DFT results

crystal & symmetry & system & functional & remark & result & observed \\
\hline
AlGaS3 & Pmm2 & at the lattice parameters of AlGaSe3 & hybrid DFT (HSE06) & - & CBM effective mass 0.35 m₀ & - \\
In4NSb3 & R3m & under 6 GPa & hybrid DFT (HSE06) & - & mean density of states in a window of roughly ±0.2 eV centred on EF 0.127 states/eV per atom & - \\
VSn2S3Te2Se & Cm & - & rev-vdW-DF2 & - & formation energy per atom -0.40 eV per atom & - \\
rhombohedral LaGaO3 & R-3c & - & SevenNet-l3i5 (machine-learned potential) & - & average volume per atom 12.2 Å³/atom & volume = 11.91 Å³/atom (diffraction) \\
Ba2MgN6Si6O6 & R-3 & - & SevenNet-l3i5 (machine-learned potential) & without LO-TO splitting & ω_max(Γ) 1114 1/cm & - \\
MgMnTeO6 & P312 & under 2 GPa & PBEsol+DMFT & not the ground state & largest paramagnetic-state d-shell local moment at long times 2.949 Bohr magnetons; largest instantaneous d-shell magnetic moment 3.149 Bohr magnetons & - \\
Sr3RuFe2O9 & P4/mmm & - & DFT (r2SCAN) & - & formation energy per atom -2.24 eV per atom & - \\
Hf3TaAl2C2 & P-6m2 & - & PET-OMAD-S (machine-learned potential) & - & formation energy per atom -0.69 eV per atom & - \\
Hf2CrMoN2 & Amm2 & - & DFT-PBEsol & - & wavenumber of the lowest-lying optical phonon at the Brillouin zone centre (negative if imaginary) 59.51 1/cm & - \\
tetragonal TaRu & - & under 4 GPa & DFT (r2SCAN) & - & cell length a 3.035 Å; c lattice constant 3.379 Å; ρ 15.05 g/cm^3; mean nearest-neighbour (NN) spacing 2.731 Å; minimum first-shell distance around Ta 2.731 Å; d_max from Ta to its first coordination shell 3.379 Å & TaRu (L1_0, P4/mmm) at ambient pressure: density = 14.83 g/cm³; TaRu (P4/mmm) at ambient pressure: a = 3.155, c = 3.206 Å (diffraction) \\
WCu8 & I4/mmm & - & vdW-DF3-opt1 & doubtful: it includes the strain energy of another functional's geometry & formation energy per atom 0.19 eV per atom & - \\
TaVSSe3 & P3m1 & on the lattice of TaSnSSe3 & BEEF-vdW & - & mean density of states in a window of roughly ±0.2 eV centred on EF 0.710 states/eV per atom; spin polarization near EF 42.83 %; largest local magnetic moment (spin contribution) 1.350 Bohr magnetons & - \\
CaCoGe & P4/nmm & - & HSE12s & - & calculated Eg 0.00 eV & - \\
Pb3Ge2Sn & I-4m2 & - & SevenNet-0 (machine-learned potential) & - & average volume per atom 35.5 Å³/atom & - \\
Sc2SSe2 & R3m & - & rev-vdW-DF2 & - & C13 13.37 GPa; C33 46.01 GPa; C44 10.73 GPa; Poisson's ratio (Hill) 0.255 & - \\
FeCoPt2Ni2 & P-6m2 & at 4 GPa & DFT (r2SCAN) & - & calculated Eg 0.00 eV & - \\
BaLaPd2P2 & P-3m1 & - & hybrid DFT (HSE06) & - & mean density of states in a window of roughly ±0.2 eV centred on EF 0.185 states/eV per atom & - \\
Ta3CrAl2C2 & P3m1 & (0001)-plane biaxial strain: +3%, cell clamped out of plane & DFT (r2SCAN) & - & mean density of states in a window of roughly ±0.2 eV centred on EF 0.426 states/eV per atom; energy difference ΔE with respect to the unstrained lattice 33.62 meV/atom; average in-plane stress (σxx + σyy)/2 (tensile > 0) 12.27 GPa & - \\
GaScN2 & P-3m1 & - & MACE-MPA-0+D3(BJ) (machine-learned potential) & - & formation energy per atom -1.14 eV per atom & - \\
SbAl4N2As3 & I-4m2 & - & DFT (r2SCAN) & - & calculated Eg 0.00 eV & - \\
WCo3 & Pm-3n & - & DFT (r2SCAN) & - & formation energy per atom 0.19 eV per atom & - \\
V6Ni3Pt & Amm2 & under 8 GPa & DFT (r2SCAN) & - & cell length a 3.583 Å; lattice constant b 3.525 Å; c lattice constant 19.14 Å; ρ 9.297 g/cm^3; mean nearest-neighbour (NN) spacing 2.512 Å & - \\
Sr2Os4GeP3 & Amm2 & - & MACE-MPA-0 (machine-learned potential) & - & average volume per atom 19.1 Å³/atom & - \\
Cd6Ag2Ga & P-3m1 & - & PET-MAD-S 1.6 (machine-learned potential) & - & wavenumber of the lowest-lying optical phonon at the Brillouin zone centre (negative if imaginary) 18.89 1/cm & - \\